Computed values

| Compound | Space group | Case | Theory | Remark | Result | observed |
|---|---|---|---|---|---|---|
| Bi2Se3 | Pnma | (100) surface, 11.7 Å film | SevenNet-0 (machine-learned potential) | - | surface energy 0.02 J/m² | - |
| SiO₂ | - | (100)-oriented slab, ≈8 Å thick, O → S substitution at the outermost O sites | PBE | - | mean nearest-neighbour distance 1.829 Å; thickness between the outermost atoms 9.238 Å; distance from a substituent to the closest unsubstituted atom of the slab 2.068 Å | - |
| NiSiAs | F-43m | - | LDA | - | lowest zone-center optical phonon frequency (negative if imaginary) 190.5 cm^-1 | - |
| YSc₂AlN₄ | Cmmm, no. 65 | - | PET-OMat-S (machine-learned potential) | - | formation energy from the elements -1.62 eV atom⁻¹ | - |
| WMo₂ (001) | Fmmm, no. 69 | 6.7 Å thick film | PW91 | - | E_vac − EF 4.28 eV | - |
| Cu₂InAlO₄ (010) | C2/m, no. 12 | 4.6 Å thick film | PBE | - | mean nearest-neighbour distance 1.864 Å; extent of the slab's atomic coordinates along the surface normal 3.323 Å; minimum nearest-neighbour distance 1.765 Å | - |
| GaAlPSb | R3m | (11-20) surface, 6.2 Å film | HSE06@PBE | - | IP 5.35 eV | - |
| Cr3Si-type Nb₃Sb | - | - | r2SCAN | - | cell length a 5.278 Å; density 9.046 g/cc; mean nearest-neighbour distance 2.717 Å; mean separation ⟨d⟩ between niobium and its 14 closest neighbors 3.067 Å | a = 5.254 Å (50 K), density 9.126 g/cm³ (β-W) |
| In₄AlSb₅ | Cm, no. 8 | Pb_{In} center (site 1 of 4), 1 out of 12 | r2SCAN+rVV10 | doubtful: it includes the strain energy of another functional's geometry | substitution energy 1.01 eV | - |
| HfTaSe₄ | C2/m, no. 12 | free-standing 2D crystal, number of layers: 2 | PBE+D3(BJ) | - | mean nearest-neighbour distance 2.614 Å; thickness between the outermost atoms 9.392 Å; mean interlayer spacing ⟨d⟩ 6.107 Å | - |
| SrGe2 | P-3m1 | (11-20) surface, 12.5 Å film | PET-OMat-S (machine-learned potential) | - | surface energy 0.64 J/m² | - |
| Pd (001) | - | 17.6 Å thick film | r2SCAN+SOC | - | average DOS within approximately ±0.2 eV of the Fermi level 1.973 states/eV per atom | - |